{"compound": "stannite-type Cu2CoSnS4", "method": "DFT-PBE", "calculated bandgap energy [eV]": 0.14}
{"compound": "Sr2YNbO6", "space_group": "P21/c", "method": "revPBE", "E_form [eV/atom]": -2.94}
{"compound": "KSb", "space_group": "P21/c", "system": "on the r2SCAN+rVV10 structure", "measured": "band gap = 0.9 eV", "method": "HISS", "calculated minimum direct band gap [eV]": 1.40}
{"compound": "antifluorite Na2Se", "system": "r2SCAN+rVV10 optimized structure", "method": "LC-ωPBE", "calculated minimum direct band gap [eV]": 7.63}
{"compound": "η-AuSn4", "space_group": "Ccce", "measured": "a = 6.547, b = 11.757, c = 6.496 Å (X-ray diffraction, on the paper's own axes)", "method": "DFT-PBEsol", "unit-cell parameter a [Å]": 6.538, "b-axis length [Å]": 11.707, "cell length c [Å]": 6.504}
{"compound": "Ba3MgTa2O9", "space_group": "P-3m1", "method": "HSEsol", "E_form [eV/atom]": -3.22}
{"compound": "europium iron garnet (Eu3Fe5O12)", "measured": "saturation moment per atom = 0.139 μB (garnet)", "method": "r2SCAN+rVV10", "magnetization M [Bohr magnetons per atom]": 0.65}
{"compound": "ScSI", "space_group": "Pmmn", "system": "on the r2SCAN+rVV10 structure", "method": "GLLB-SC", "calculated bandgap energy [eV]": 3.06}
{"compound": "chromite (FeCr2O4)", "measured": "shear modulus = 104.9 GPa (chromite, spinel, single crystal, 298 K), C11 = 322 GPa (chromite, spinel, single crystal, 298 K), C12 = 143.7 GPa (chromite, single crystal, 298 K)", "method": "HSEsol", "isotropic shear modulus [GPa]": 68.2, "polycrystalline Young's modulus E [GPa]": 184, "isotropic Poisson's ratio": 0.353, "elastic stiffness c11 [GPa]": 270, "elastic stiffness c12 [GPa]": 179, "elastic stiffness c13 [GPa]": 179}
{"compound": "CeRhAs", "space_group": "Pnma", "method": "r2SCAN+D4", "remark": "in its own antiferromagnetic order", "magnetization M [Bohr magnetons per atom]": 0.00}
{"compound": "hexagonal Mn5Si3", "measured": "a = 6.898, c = 4.802 Å (hexagonal D8_8)", "method": "vdW-DF3-opt2", "unit-cell parameter a [Å]": 6.732, "cell length c [Å]": 4.601}
{"compound": "rock-salt CsF", "measured": "static permittivity = 8.108 (300 K)", "method": "revPBE", "ε_s": 15.2}